Formula; Symmetry; System; Functional; Remark; Result; experiment
Nb2AuAl3; P63/mmc; (21-30)-oriented surface; r²SCAN+rVV10; -; work function 4.39 eV; -
Ca5Te4Se; I-4m2; -; HSEsol; -; volume 36.4 Å³ per atom; -
LuZrSb; I4/mmm; -; DFT-r2SCAN; the magnetic order is undecided; "largest atomic moment 0.03 μB; magnetisation 0.02 T; size of the spin polarisation at Fermi level 11 %; lead of parallel spins over the best other order 0.0 meV per magnetic atom"; -
Sr4BiO7; P21; -; DFT-r2SCAN; -; "density 5.75 g/cm³; energy above competing phases 52 meV/atom; cohesive energy 4.78 eV/atom"; -
CsCr2Se4; P2/m; -; DFT-r2SCAN; -; energy of formation -0.96 eV per atom; -
LaB2C2; P4/mbm; wavelength: 633, thickness: 10; DFT-PBEsol; -; "redness a* 5; yellowness b* -1; chroma C* 5; share of sunlight that a flat surface absorbs 57 %; transmittance of daylight through a film 10 nm thick 56 %; width of the hyperbolic range of photon energy 0.00 eV"; -
Hf5VSi4; P4/m; (111) surface; DFT-r2SCAN; -; surface energy 2.21 J/m²; -
Ba2ZnIn3; Cm; -; r²SCAN+rVV10; -; energy of formation -0.55 eV per atom; -
BaAg2As2; I4/mmm; -; DFT-r2SCAN; -; volume 23.6 Å³ per atom; volume 23.02 Å³/atom (295 K, diffraction)
monoclinic V2O3; -; -; r²SCAN+U; -; "mean linear thermal expansion at 300 K in the full quasi-harmonic approximation by r2SCAN+U 5.2 10⁻⁶/K; share of the positive part of the expansion at 300 K that modes with a negative Grüneisen parameter cancel, by r2SCAN+U 2 %"; V2O3 (R-3c): linear thermal expansion coefficient 20 10⁻⁶/K (in the basal plane, 295 K, literature value)
Zr3GeO; Cmcm; -; DFT-r2SCAN; -; "London penetration depth without defects in r2SCAN, with any correction for spin-orbit coupling 76 nm; coherence length without defects in r2SCAN, with any correction for spin-orbit coupling 3912 nm; product of λ and the phonons' mean square energy in r2SCAN, with any correction for spin-orbit coupling 257 meV²; logarithmic mean energy of the phonons that couple in r2SCAN, with any correction for spin-orbit coupling 21.0 meV"; -
Ta4GeB; P4/mcc; (112)-oriented surface; DFT-r2SCAN; -; surface energy 2.87 J/m²; -